[DFT (r2SCAN)] Ru2Cu3Al5 (space group C2/m): atomic volume = 13.1 Å³ per atom
[DFT (PBEsol)] CaMnSn (space group P4/nmm, tetragonal) (remark: not the ground state): atomic volume = 23.7 Å³ per atom; vs lab value: volume 25.16 Å³/atom (diffraction)
[DFT (PBE)] HfLiGa (space group P-6m2): atomic volume = 17.3 Å³ per atom
[PBE+U] thortveitite-type dimanganese diphosphate: atomic volume = 11.9 Å³ per atom; vs lab value: volume 11.45 Å³/atom (diffraction)
[DFT (r2SCAN)] Sr (space group Im-3m): atomic volume = 55.5 Å³ per atom; vs lab value: Sr (Fm-3m): volume 56.32 Å³/atom (diffraction)
[DFT (r2SCAN)] NbW (space group Pm-3m): atomic volume = 16.8 Å³ per atom
[DFT (PBE)] InGa₂Al₂Sb₂As₃ (space group Cm, monoclinic): atomic volume = 27.2 Å³ per atom
[DFT (PBE)] Cd₄Se₃Te (space group Pmm2, orthorhombic): atomic volume = 31.3 Å³ per atom
[SevenNet-l3i5 (machine-learned potential)] WCrSi₄ (space group C2/m, monoclinic): atomic volume = 13.0 Å³ per atom
[rev-vdW-DF2] SnGeSSe₃ (space group Pm, monoclinic): atomic volume = 23.7 Å³ per atom
[PBE+D3(BJ)] 1T-stannic selenide (space group P3̄m1, trigonal): atomic volume = 25.6 Å³ per atom; vs lab value: volume 25.74 Å³/atom (diffraction)
[rVV10] yttrium monobromide (space group P3̄m1, trigonal): atomic volume = 30.7 Å³ per atom
[DFT (PBE)] CaAg₂P₂ (space group I4/mmm, tetragonal): atomic volume = 19.4 Å³ per atom
[PET-OMat-S (machine-learned potential)] InBP₂ (space group R3m, rhombohedral): atomic volume = 18.3 Å³ per atom
[DFT (PBE)] B32 LiZn: atomic volume = 14.7 Å³ per atom; vs lab value: volume 15.14 Å³/atom (diffraction)
[EAM (force field)] Pt₁₂Pd₂Au (space group C2/m, monoclinic): atomic volume = 15.1 Å³ per atom
[PET-OMat-S (machine-learned potential)] rutile-type vanadium difluoride: atomic volume = 13.2 Å³ per atom; vs lab value: volume 12.44 Å³/atom (diffraction)
[DFT (PBE)] CoCu₂ (space group Fm3̄m, cubic): atomic volume = 14.1 Å³ per atom
[DFT (PBE)] TiTaV2O8 (space group P2/m): atomic volume = 10.8 Å³ per atom
[MEAM (force field)] CoCu (space group P6₃/mmc, hexagonal): atomic volume = 11.6 Å³ per atom
[PET-OMat-S (machine-learned potential)] Pd3Fe (space group Pmmn): atomic volume = 14.7 Å³ per atom
[DFT-LDA] Cs₂SiCl₃F₃ (space group Fmm2, orthorhombic): atomic volume = 23.4 Å³ per atom
[revTPSS] CsRbSnI₆ (space group F4̄3m, cubic): atomic volume = 45.7 Å³ per atom
[DFT (PBE)] HgZnTe₂ (space group P4̄m2, tetragonal): atomic volume = 32.8 Å³ per atom